When tetragonal Ag₂ScInS₄ (I4̄, no. 82) is calculated with r2SCAN+rVV10, the volume is 24.0 Å³/atom.
We ran r2SCAN+SOC on orthorhombic Ti₂Nb (Cmcm, no. 63) and found that its volume is 17.6 Å³/atom.
When trigonal Ga₄AlBP₆ (P3m1, no. 156) is calculated with optB88-vdW (remark: doubtful: the cell isn't fully relaxed), the volume is 19.5 Å³/atom.
We ran GFN1-xTB (tight binding) on orthorhombic ordered Ga₀.₅Al₀.₅P (Pmm2, no. 25) and found that its volume is 21.9 Å³/atom.
When trigonal TaReS₃Se (P3m1, no. 156) is calculated with HSE06+D3(BJ), the volume is 18.0 Å³/atom.
When orthorhombic Sn₃Si₆C (Imm2, no. 44) (at p = 2 GPa) is calculated with vdW-DF2, the volume is 23.6 Å³/atom.
When orthorhombic TiSi₃C₄ (Amm2, no. 38) is calculated with GFN1-xTB (tight binding), the volume is 11.3 Å³/atom.
When monoclinic YInCu₂Te₄ (P2/m, no. 10) is calculated with DFT (r2SCAN), the volume is 28.2 Å³/atom.
When In2Al3P4As (R3m) is calculated with PET-OMat-S (machine-learned potential), the volume is 23.5 Å³/atom.
When MoW3O12 (P4) is calculated with DFT (PBEsol), the volume is 13.5 Å³/atom.
We ran DFT (PBEsol) on orthorhombic BaLaCuS₂Te (Cmcm, no. 63) and found that its volume is 28.6 Å³/atom.
When hexagonal NiCuAl₂ (P6̄m2, no. 187) is calculated with DFT (PBEsol), the volume is 12.7 Å³/atom.
When monoclinic ordered In₀.₅Ga₀.₅Te₀.₂₅Se₀.₅S₀.₂₅ (Cm, no. 8) is calculated with r2SCAN+D3(BJ), the volume is 27.8 Å³/atom.
We ran optPBE-vdW on antiperovskite Sr₃SnO (Pm3̄m, no. 221) (+0.8% axial strain in the [001] direction) and found that its volume is 27.8 Å³/atom.
When monoclinic Nb₆W (C2/m, no. 12) is calculated with DFT (PBEsol), the volume is 17.2 Å³/atom.
We ran SG4 on ScBiV2O8 (I-4m2) and found that its volume is 13.0 Å³/atom.
When Y6AlSnC2 (Fm-3m) is calculated with MACE-MPA-0 (machine-learned potential), the volume is 23.2 Å³/atom.
When KAgO2 (C2/c) is calculated with DFT (PBEsol), the volume is 19.6 Å³/atom.
We ran AM05 on hexagonal TaPdS₂ (P6̄m2, no. 187) and found that its volume is 17.2 Å³/atom.
We ran DFT (PBEsol) on Cu3N (Pm-3m) (+1.5% biaxial strain in the (001) plane) and found that its volume is 13.7 Å³/atom. In experiments on unstrained Cu3N (Pm-3m), the volume is 13.87 Å³/atom (diffraction).
When triclinic Na₂YAgI₂Br₄ (P1, no. 1) is calculated with SOGGA, the volume is 32.1 Å³/atom.
When orthorhombic Be₂Cd₃STe₄ (Imm2, no. 44) (at p = 6 GPa) is calculated with DFT (r2SCAN), the volume is 24.9 Å³/atom.
When tetragonal La₂GeMoO₈ (I4̄, no. 82) (under biaxial strain of +1.6% in the (001) plane) is calculated with r2SCAN+SOC, the volume is 13.9 Å³/atom.
When orthorhombic ordered Mg₀.₅Zn₀.₅S₀.₇₅Te₀.₂₅ (Amm2, no. 38) (at p = 1 GPa) is calculated with r2SCAN+rVV10, the volume is 22.8 Å³/atom.